Simulation summary

At the DFT-PBEsol level, Ni2SnBi in P-3m1 (4 + 4 superlattice) shows a cell volume per atom of 18 Å³/atom.
At the DFT-PBEsol level, CHf$_4$N in I$\bar{4}$m2 shows a cell volume per atom of 16 Å³/atom.
According to DFT-PBE, intermetallic CuPd in P4/nmm (2:2 superlattice) has a cell volume per atom of 14 Å³/atom. Measurements on CuPd (Pm-3m) find a volume of 13.34 Å³/atom (diffraction).
According to MACE-MPA-0 (machine-learned potential), ordered Al$_2$Sb$_{0.5}$As$_{0.5}$Bi in P$\bar{4}$m2 (1:1 superlattice) has a cell volume per atom of 30 Å³/atom.
At the DFT (LDA) level, AgGaTe2 in P3m1 shows a cell volume per atom of 30 Å³/atom. Experiment gives AgGaTe2 (I-42d) a volume of 29.51 Å³/atom (diffraction).
At the DFT-PBEsol level, ordered Mg$_{0.5}$Hg$_{0.5}$Te in P3m1 shows a cell volume per atom of 34 Å³/atom.
At the PET-MAD-S 1.6 (machine-learned potential) level, InGaPAs in P3m1 shows a cell volume per atom of 24 Å³/atom.
At the PET-OMAD-S+D3(BJ) (machine-learned potential) level, ordered CsCaBr$_{1.5}$Cl$_{1.5}$ in P$\bar{3}$m1 (2:2 superlattice) shows a cell volume per atom of 32 Å³/atom.
According to DFT-r2SCAN, intermetallic Hf$_6$AlSn in Pm$\bar{3}$ has a cell volume per atom of 21 Å³/atom.
According to PET-OMAD-S (machine-learned potential), Y2PtAuZn2 in P4mm (2 + 2 superlattice) has a cell volume per atom of 19 Å³/atom.
According to PET-MAD-S 1.6 (machine-learned potential), InAlGaN3 in Pmm2 (1 + 1 superlattice) has a cell volume per atom of 12 Å³/atom.
At the DFT-r2SCAN level, ordered GaAs$_{0.5}$P$_{0.5}$ in P$\bar{4}$m2 (4:4 superlattice) shows a cell volume per atom of 21 Å³/atom.
According to DFT-r2SCAN, the lead magnesium selenide PbMgSe$_2$ in P6$_3$mc has a cell volume per atom of 32 Å³/atom.
According to DFT-PBEsol, ordered NiCuAl$_{0.5}$In$_{0.5}$ in P3m1 (1:1 superlattice) has a cell volume per atom of 13 Å³/atom.
At the PET-OMat-S (machine-learned potential) level, MnFeNi2Ge2 in P-3m1 (1 + 1 superlattice) shows a cell volume per atom of 12 Å³/atom.
At the GFN1-xTB (tight binding) level, zinc-blende AlP shows a cell volume per atom of 21 Å³/atom.
At the PET-OMat-S (machine-learned potential) level, ordered In$_{0.5}$Ga$_{0.25}$Al$_{0.25}$As$_{0.5}$P$_{0.5}$ in Cm (2:2 superlattice) shows a cell volume per atom of 25 Å³/atom.
According to DFT-PBE, ordered In$_{0.5}$Al$_{0.25}$Ga$_{0.25}$P in P$\bar{4}$m2 (2:2 superlattice) has a cell volume per atom of 24 Å³/atom.
According to MACE-MPA-0 (machine-learned potential), Al$_2$AsB$_2$N$_2$P in P3m1 (3:3 superlattice) has a cell volume per atom of 12 Å³/atom.
According to DFT-PBEsol, SnGeSi4 in I-4m2 (1 + 1 superlattice) has a cell volume per atom of 23 Å³/atom.
At the DFT (LDA) level, the zinc tin oxide ZnSnO$_2$ in P4mm (3:3 superlattice) shows a cell volume per atom of 15 Å³/atom.
According to CHGNet 0.3.0 (machine-learned potential), intermetallic IrPt in P$\bar{3}$m1 (4:4 superlattice) has a cell volume per atom of 15 Å³/atom.
At the PET-OMAD-S (machine-learned potential) level, intermetallic Au$_2$Cu$_2$In$_3$Sn in Pmm2 shows a cell volume per atom of 19 Å³/atom.
According to DFT-r2SCAN, intermetallic AgSn in R$\bar{3}$m has a cell volume per atom of 22 Å³/atom.
At the MACE-MPA-0 (machine-learned potential) level, intermetallic MnFeCoNi$_2$ in Pc (2:2 superlattice) shows a cell volume per atom of 11 Å³/atom.
At the PET-OMat-S (machine-learned potential) level, intermetallic Fe$_2$CoAg in Pmmm shows a cell volume per atom of 13 Å³/atom.
At the PET-OMat-S (machine-learned potential) level, PbSSeSn in P4/mmm shows a cell volume per atom of 28 Å³/atom.
According to MACE-MPA-0+D3(BJ) (machine-learned potential), GeS2 in Ibam has a cell volume per atom of 25 Å³/atom. In experiments on GeS2 (I-42d), the volume is 22.88 Å³/atom (diffraction).
At the AM05 level, ClCsI$_2$Sn in Pmmm shows a cell volume per atom of 42 Å³/atom.
According to SevenNet-l3i5 (machine-learned potential), ordered Mg$_{0.25}$Cd$_{0.25}$Zn$_{0.5}$O in Pm (2:2 superlattice) has a cell volume per atom of 13 Å³/atom.
According to DFT-PBE, the tantalum niobium chromium phosphide Ta$_2$NbCrP$_4$ in Pmm2 (1:1 superlattice) has a cell volume per atom of 15 Å³/atom.
According to DFT-PBE, Sc2NbVSi4 in Pm (1 + 1 superlattice) has a cell volume per atom of 16 Å³/atom.